Calculated properties

ordered Hf0.5Zr0.5VS4 (P2/m) (spins ferromagnetic) was studied in PBE+D3(BJ), where its lattice constant a equals 5.929 angstrom, its lattice parameter b equals 3.412 angstrom, its unit-cell parameter c equals 11.14 angstrom, its density equals 4.628 g/cm^3, its avg. NN distance r_NN equals 2.412 angstrom and its β (conventional cell) equals 90.19 °.

Within PBE+U, EuGeSi3O9 (P-6c2) is found to have a total magnetic moment per atom of 0.50 Bohr magnetons per atom.

Within DFT-PBE, a two-dimensional crystal of GeSc2Se2Te2 (remark: doubtful) is found to have an EA of 4.93 eV.

Within HSE06@PBE, CaCdO2 (P4/mmm) (+1.2% biaxial strain in the (001) plane) is found to have a computed E_gap of 1.56 eV. As measured, unstrained Cd0.5Ca0.5O (alloy, Fm-3m) has an optical gap of 2.83 eV.

B1 lithium hydride was studied in PET-MAD-S 1.6+D3(BJ) (machine-learned potential), where its cell volume per atom equals 7.6 Å^3/atom. In the lab, LiH (Fm-3m) shows a volume of 8.45 Å³/atom (diffraction).

monoclinic Ni4B3 (-1% biaxial strain in the (001) plane) was studied in DFT-PBEsol, where its DOS near E_F (about ±0.4 eV) equals 0.399 states/eV per atom.

Within DFT-PBEsol, ordered Sc0.5In0.25Al0.25N (P4/mmm) is found to have a harmonic mean of the directional hole effective masses of 0.287 m₀, a G_VRH of 139.1 GPa, a modulus of elasticity (Hill average) of 338.9 GPa, a C11 of 417.5 GPa and a C12 of 75.01 GPa.

A two-dimensional crystal of WSeTe (-2% biaxial strain in its plane) was studied in PBE0@PBE (remark: doubtful), where its ionization potential equals 5.84 eV.

calcite-type cobalt carbonate was studied in DFT-PBEsol, where its cell volume per atom equals 9.0 Å^3/atom. In the lab, it shows a volume of 9.37 Å³/atom (diffraction).

Within DFT-r2SCAN, Al3As2Sb (P3m1) (on the lattice of Ga3As2Sb) is found to have a computed E_gap of 0.84 eV.

fluorite-type CoSi2 (Fm-3m) (+2% biaxial strain in the (001) plane, other dimensions held) was studied in DFT-r2SCAN, where its DOS near E_F (about ±0.2 eV) equals 0.328 states/eV per atom and its avg. Fermi velocity v_F equals 7.845 10⁵ m/s.

silica (Cc) (+3.6% shear strain between [100] and [010]) was studied in DFT-PBEsol, where its avg. NN distance r_NN equals 1.616 angstrom, its distance from oxygen to the closest atom in its first coordination shell equals 1.611 angstrom and its longest O–X distance (X = first-shell neighbor) equals 1.624 angstrom.

ZnCa2Ge (Fmmm) was studied in DFT-PBE, where its cell volume per atom equals 23.8 Å^3/atom.

Within DFT-r2SCAN, SnNaP (P63mc) is found to have a cell volume per atom of 25.6 Å^3/atom.

Within DFT (LDA), NiCoMn (P3m1) is found to have a computed E_gap of 0.00 eV.

Within DFT-PBE, Al2CuCo2 (P3m1) (remark: doubtful: it includes the strain energy of another functional's geometry) is found to have an enthalpy of formation of -0.15 eV per atom.

Within DFT-PBEsol, Te2MoO9 (P-3m1) (at 6 GPa) is found to have a volumetric strain of -2.753 %.

ordered YSc1.5Al0.5N3 (P3m1) was studied in DFT (LDA), where its lattice constant a equals 3.195 angstrom, its unit-cell parameter c equals 15.56 angstrom, its density equals 5.114 g/cm^3, its avg. NN distance r_NN equals 2.239 angstrom, its distance from nitrogen to the closest atom in its first coordination shell equals 2.143 angstrom and its longest N–X distance (X = first-shell neighbor) equals 2.346 angstrom.

chromium nitride (I4/mmm) was studied in DFT (LDA) (remark: doubtful: the average over energy may be far from the value at the Fermi level itself, and can even change the other way), where its DOS near E_F (about ±0.4 eV) equals 0.790 states/eV per atom.

Within MACE-MPA-0 (machine-learned potential), WTaC2 (C2/m) (-1.5% biaxial strain in the (001) plane) is found to have an energy difference ΔE with respect to the unstrained lattice of 9.694 meV/atom and an average of the two in-plane principal stresses (tension taken as positive) of -9.728 GPa.

Within DFT-PBE, InAl5N6 (P31m) (+1.5% biaxial strain in the (0001) plane) is found to have an energy difference ΔE with respect to the unstrained lattice of 6.169 meV/atom and an average of the two in-plane principal stresses (tension taken as positive) of 5.662 GPa.

PbSi5Ge6 (P-4m2) was studied in DFT-PBEsol, where its density equals 4.750 g/cm^3, its avg. NN distance r_NN equals 2.438 angstrom, its lattice constant a equals 4.001 angstrom, its unit-cell parameter c equals 17.11 angstrom and its mean bond length between the Pb site and its 4 nearest neighbours equals 2.644 angstrom.

Within DFT-r2SCAN, Mn3CdTe4 (P-3m1) (+3% uniaxial strain along [11-20]) (remark: not the ground state) is found to have a total magnetic moment per atom of 1.81 Bohr magnetons per atom.

ordered ZnSn0.5Si0.5O3 (R3) was studied in MACE-MPA-0+D3(BJ) (machine-learned potential), where its bulk modulus B_0 equals 155 GPa.

TaNb6C7 (R-3m) was studied in vdW-DF-C09 (remark: doubtful: it includes the strain energy of another functional's geometry), where its enthalpy of formation equals -0.70 eV per atom.

Within PET-OMAD-S (machine-learned potential), hexagonal potassium bismuthide (P63/mmc) is found to have a cell volume per atom of 44.0 Å^3/atom. Experiment gives it a volume of 45.17 Å³/atom (diffraction).

IrSr3LiO6 (R-3c) (+0.5% biaxial strain in the (0001) plane) was studied in DFT-PBE, where its total magnetic moment per atom equals 0.18 Bohr magnetons per atom.

Within DFT-PBEsol, Si2As2O (Cmc21) (-2.25% biaxial strain in the (100) plane, other dimensions held) is found to have a computed E_g (direct) of 1.050 eV.

ordered InP0.5As0.5 (Pmm2) (+1.5% biaxial strain in the (001) plane) was studied in PET-OMAD-S (machine-learned potential), where its cell volume per atom equals 27.1 Å^3/atom.

Ba2AsTaO6 (Pmm2) was studied in DFT-HSE06, where its computed E_gap equals 0.00 eV.

Within DFT (LDA), Cd4SnSeTe4 (R3m) is found to have a DOS near E_F (about ±0.2 eV) of 0.171 states/eV per atom.

Within r2SCAN+rVV10, SnZnO2 (P4mm) (remark: doubtful) is found to have a harmonic mean of the directional hole effective masses of 1.006 m₀.